compound	symmetry	case	method	remark	result	observed
CaMg2NP	P4/mmm	-	PBEsol	-	K0 85 GPa	-
Ga1 Mn6 Si3 Sn2	Cmmm	at 16 GPa	r²SCAN	-	DOS near EF (about ±0.4 eV) 0.727 states/eV per atom; spin polarization around the Fermi energy -59.27 %; max. atomic spin moment ms 1.869 Bohr magnetons	-
Mo1 S4 Zr1	Pm	-1.5% biaxial strain in the (001) plane	r²SCAN+D3(BJ)	-	unit-cell parameter a 5.819 angstrom; lattice parameter b 3.288 angstrom; cell length c 6.353 angstrom; D_calc 4.514 g/cm3; mean NN distance 2.439 angstrom; d_min(Mo–first shell) 2.413 angstrom	-
In1 Ir3	Pm-3m	on the lattice of Pt3In	PBEsol	-	DOS near EF (about ±0.2 eV) 1.095 states/eV per atom	-
Pd2 Sr1 Zr1	P4/mmm	-	PET-OMAD-S (machine-learned potential)	-	K0 74 GPa	-
Ga2 Se2 Te1	I4_1md	-1% uniaxial strain along [001]	HSE06	-	calculated Eg^dir 2.722 eV	-
Cu2 Pt1 Ti1	P4mm	-	r²SCAN	-	V/N 13.6 Å³/atom	-
C1 Ga1 Sc2 Zr1	P4/mmm	-	MACE-MPA-0 (machine-learned potential)	-	heat of formation -0.66 eV/atom	-
Cd1 Hg5 S2 Se4	P1	-	Stillinger-Weber (force field)	-	V/N 27.0 Å³/atom	-
Al3 As7 Ga1 In3	R3m	-	PET-MAD-S 1.6 (machine-learned potential)	-	lowest zone-center optical phonon frequency (negative if imaginary) 29.22 cm-1; directionally averaged lattice thermal conductivity κL at 300 K 16.49 W/m-K; lattice contribution to the thermal conductivity normal to the c axis at 300 K 19.71 W/m-K; κL,c(300 K) 10.04 W/m-K; average κL at 300 K (isotopically pure) 16.55 W/m-K	-
Al3 N8 Sc5	Pmmm	-	r²SCAN0	-	V/N 10.2 Å³/atom	-
cubic Laves phase TiCo2	-	-	PET-MAD-S 1.6 (machine-learned potential)	-	V/N 11.8 Å³/atom	volume 12.55 Å³/atom (diffraction)
Ca1 I4 Sr1	P2/m	-	r²SCAN+D3(BJ)	-	unit-cell parameter a 7.004 angstrom; lattice parameter b 4.605 angstrom; cell length c 8.018 angstrom; D_calc 4.080 g/cm3; mean NN distance 3.168 angstrom; average bond length from I to its 3 closest atoms 3.210 angstrom	-
SnGe2Pb2	Imm2	-	LDA	-	DOS near EF (about ±0.2 eV) 0.160 states/eV per atom	-
Cr1 V7	I4/mmm	-	r²SCAN	without LO-TO splitting	ω_max(Γ) 285 cm-1	-
NiAs-type AlAs	P6_3/mmc	-	r²SCAN+D3(BJ)	doubtful: it includes the strain energy of another functional's geometry	ΔE relative to the ZB phase 284.5 meV per atom	-
Al1 Mn2 Pb1	I4mm	-	r²SCAN	doubtful: differences from other cells or methods may come from unequal k-meshes, smearings or other settings; without LO-TO splitting	ω_max(Γ) 384 cm-1	-
Ag1 O4 S1	P-1	-	PBEsol	-	DOS near EF (about ±0.4 eV) 0.314 states/eV per atom	-
Mg5 Pb1 Se6	C2/m	-	PBEsol	-	static dielectric constant 25.3	-
Bi1 Li1 O6 Sc2	R3	-	LDA	-	average ε∞ 5.064; zero-frequency electronic refractive index (directional average) 2.250; refractive index difference ne − no -0.074	-
Al3 Cu1 Ir4	P4/mmm	-	PBEsol	-	K0 250 GPa	-
Li1 O1	P-6m2	-	PBEsol	-	V/N 8.2 Å³/atom	Li1 O1 (P63/mmc): volume 8.47 Å³/atom (diffraction)
Ag3 Ba2 Ga1	Pmm2	-	LDA	-	lowest zone-center optical phonon frequency (negative if imaginary) 65.88 cm-1	-
La3YB4S12	Pm	-	PBEsol	-	harmonic mean of the directional hole effective masses 1.133 m_0	-